| crystal | symmetry | system | functional | result | experiment |
|---|---|---|---|---|---|
| Cs2LaBiS4 | P2/m | - | HSE06 hybrid DFT | calculated direct band gap 2.920 eV; orientationally averaged effective hole mass (harmonic average) 0.579 m0 | - |
| tantalum pentoxide | Cmmm | (010) biaxial strain, ε = +0.8% | HSE06 hybrid DFT | calculated direct band gap 4.119 eV | unstrained Ta2O5 (Amm2): band gap = 4.0 eV (powder, diffuse reflectance) |
| rock-salt CdS | Fm-3m | +1% uniaxial strain along [110], other dimensions held | N12 | calculated direct band gap 1.849 eV | unstrained CdS (P63mc): band gap = 2.42 eV |
| Ge3N4 | P31c | -1.2% uniaxial strain along [11-20] | PBEsol0 | calculated direct band gap 4.660 eV | - |
| kyawthuite (SbBiO4) | - | - | GW (G0W0@PBEsol) | calculated direct band gap 3.845 eV | - |
| Rb2NaLiSe2 | P-4m2 | at the lattice parameters of Cs2NaLiSe2 | r2SCAN meta-GGA | calculated direct band gap 2.487 eV | - |
| LiZrPdIn | F-43m | - | DD-RSH-CAM | calculated direct band gap 1.040 eV | - |
| ordered Sn0.125Si0.875 | Amm2 | at the lattice parameters of GeSi7 | HISS | calculated direct band gap 0.945 eV | - |
| AlIn3P3Sb | Pm | - | HSE06 hybrid DFT | calculated direct band gap 0.915 eV | - |
| La4Si3GeO14 | Pm | - | HSE06 hybrid DFT | calculated direct band gap 6.303 eV | - |
| K2Na2MgZn3P4 | Fmm2 | +3% uniaxial strain along [100], other dimensions held | DFT (PBEsol) | calculated direct band gap 0.776 eV | - |
| MgAl2Se4 | R-3m | at the lattice parameters of MgAl2S4 | HSE06+D3(BJ) | calculated direct band gap 2.714 eV | - |
| HgZnSe2 | Pmc21 | - | HLE17 | calculated direct band gap 0.788 eV | - |
| TlCdBiCl6 | P312 | - | r2SCAN meta-GGA | calculated direct band gap 3.999 eV | - |
| Sr3Bi2Se6 | R-3m | - | r2SCAN+rVV10 | calculated direct band gap 0.955 eV | - |
| zirconium diselenide | R-3m | - | PBE0 | calculated direct band gap 2.460 eV | ZrSe2 (P-3m1): smallest direct gap = 1.61 eV |